When Ba2NiCu in R3m is calculated with GGA-PBEsol, the mean atomic volume is 32.1 A^3/atom. We ran r²SCAN on LaPdHg in P-62m and found that its mean atomic volume is 23.8 A^3/atom. We ran LDA on LaNiGe3 in I4mm and found that its mean atomic volume is 17.9 A^3/atom. We ran SevenNet-0 (machine-learned potential) on TiRu3RhAl3 in P4mm and found that its mean atomic volume is 13.9 A^3/atom. When SrAg2AlSe4 in I222 is calculated with PET-OMAD-S (machine-learned potential), the mean atomic volume is 23.8 A^3/atom. We ran GGA-PBEsol on Lu3HfN4 in Cmmm and found that its mean atomic volume is 12.5 A^3/atom. We ran PET-MAD-S 1.6 (machine-learned potential) on Zr2Se in P63/mmc and found that its mean atomic volume is 22.1 A^3/atom. In the lab, Zr2Se (Pnnm) shows a volume of 19.91 Å³/atom (diffraction). We ran LDA on GaAlS3 in R3c and found that its mean atomic volume is 17.1 A^3/atom. When K4ZnP2 in R-3m is calculated with GGA-PBEsol, the mean atomic volume is 33.3 A^3/atom. Measurements on K4ZnP2 (R-3m) find a volume of 34.53 Å³/atom (diffraction). When AgAlSTe in Cc is calculated with r²SCAN, the mean atomic volume is 25.6 A^3/atom. We ran CHGNet 0.3.0 (machine-learned potential) on Zr3SiO in Cmcm and found that its mean atomic volume is 16.8 A^3/atom. We ran GGA-PBEsol on RhInBi in F-43m and found that its mean atomic volume is 22.4 A^3/atom. When Y10FeNiTe8 in P4/m is calculated with GGA-PBEsol, the mean atomic volume is 27.1 A^3/atom. We ran PET-MAD-S 1.6 (machine-learned potential) on TaRu3Al2 in P4/mmm and found that its mean atomic volume is 14.2 A^3/atom. When Sr2AgAuBi2 in P-4m2 is calculated with AM05, the mean atomic volume is 29.9 A^3/atom. We ran GGA-PBEsol on Zr2Rh2SbAs in P-4m2 and found that its mean atomic volume is 19.4 A^3/atom. We ran r²SCAN on EuZnIn in Imm2 and found that its mean atomic volume is 25.1 A^3/atom. We ran HSE on MgCd2S2Se in Imm2 and found that its mean atomic volume is 25.7 A^3/atom. When NbCl3Br in C2/m is calculated with HSE06+D3, the mean atomic volume is 27.0 A^3/atom. When PdAu2Cu2Zn2 in C2/m is calculated with GGA-PBEsol, the mean atomic volume is 14.1 A^3/atom. When CsRbBa2AsSb in P4mm is calculated with r²SCAN, the mean atomic volume is 48.8 A^3/atom. We ran r²SCAN on GeTiO4 in Pmmm and found that its mean atomic volume is 9.9 A^3/atom. We ran r²SCAN on Ti4GaSn in P-6m2 and found that its mean atomic volume is 17.1 A^3/atom. When VPd in Pnma is calculated with GGA-PBEsol, the mean atomic volume is 13.7 A^3/atom.